Compound	Space group	Case	lab value	Method	Remark	Result
BiSbTe3	P2/m	+2% uniaxial strain along [010]	-	PBE+D3(BJ)	-	longest Te bond length in the first coordination shell 3.220 Å; ⟨ε<sub>⊥</sub>⟩ -0.662 %
FeTaO4	F222	-0.8% uniaxial strain along [100]	unstrained FeTaO4 (P42/mnm): ordered moment = 2.96 μB (for Fe, 77 K)	GGA-PBEsol	-	maximum local spin moment 3.685 Bohr magnetons; E<sub>strained</sub> − E<sub>unstrained</sub> 0.699 meV atom⁻¹; axial stress under uniaxial loading (tensile positive) -2.157 GPa
AgAl<sub>3</sub>	C2/m, monoclinic	P-1 before relaxation	-	EAM (force field)	-	V/N 16.7 Å^3/atom
ordered Ge<sub>0.25</sub>Si<sub>0.75</sub>O<sub>2</sub>	C2/m, monoclinic	2 GPa	-	GGA-PBEsol	-	harmonic mean of the directional hole effective masses 1.237 m0
germanium oxide	Fm-3m, cubic	-	GeO2 (P42/mnm): volume = 9.21 Å³/atom (diffraction)	DFT-LDA	-	V/N 8.8 Å^3/atom
CsRb<sub>2</sub>NiF<sub>5</sub>	P4/mbm, tetragonal	-	-	PBE+U	-	magnetic moment per atom 0.22 Bohr magnetons per atom
Mn<sub>3</sub>Ag<sub>2</sub>GaO<sub>8</sub>	P2/c, monoclinic	-	-	PBE+U	-	lattice parameter a 6.103 Å; cell parameter along the b axis 6.338 Å; lattice parameter c 10.52 Å; cell angle beta (conventional cell) 124.6 °
bismuth antimonide	P6<sub>3</sub>mc, hexagonal	-	-	GGA-PBEsol	-	average Fermi velocity 3.515 10⁵ m/s; energy relative to the P2/m phase 157.4 meV atom⁻¹
Mn3SnP	R-3m	-	-	DFT-LDA	-	D(E) averaged from about 0.4 eV below to about 0.4 eV above E<sub>F</sub> 0.747 states/eV per atom; maximum local spin moment 2.623 Bohr magnetons
TiWAl	P-6m2, hexagonal	-	-	RPBE	-	DOS(E<sub>F</sub>) 0.465 states/eV per atom; average Fermi velocity 4.833 10⁵ m/s
ordered Ge<sub>1.5</sub>Si<sub>1.5</sub>N<sub>4</sub>	R3, rhombohedral	under uniaxial strain of +1.5% in the [0001] direction	-	GGA-PBE	-	V/N 10.7 Å^3/atom
antimony tritelluride	R-3m, rhombohedral	-	-	PBE+D3(BJ)	-	C<sub>44</sub> 36.78 GPa
HfGeSi<sub>2</sub>O<sub>8</sub>	Pmmm, orthorhombic	under uniaxial strain of +1.2% in the [100] direction	-	GGA-PBE	-	longest Ge bond length in the first coordination shell 1.953 Å; ⟨ε<sub>⊥</sub>⟩ -0.412 %
Ba<sub>2</sub>LaAu<sub>3</sub>O<sub>6</sub>	P4/mmm, tetragonal	-	-	GGA-PBE	doubtful	D(E) averaged from about 0.4 eV below to about 0.4 eV above E<sub>F</sub> 0.132 states/eV per atom
CuSn<sub>3</sub>O<sub>4</sub>	Fmm2, orthorhombic	-	-	r²SCAN+rVV10	-	theoretical energy gap 0.81 eV
CuAu-ordered Ga<sub>0.5</sub>Al<sub>0.5</sub>N	-	under uniaxial strain of -2% in the [001] direction	Ga0.5Al0.5N (alloy, P63mc): electronic permittivity = 4.4 (film, in the basal plane, infrared ellipsometry)	GGA-PBEsol	-	lowest zone-center optical phonon frequency (negative if imaginary) 256.4 cm^-1; relative permittivity ε<sub>r</sub> (electronic contribution, averaged over directions) 5.199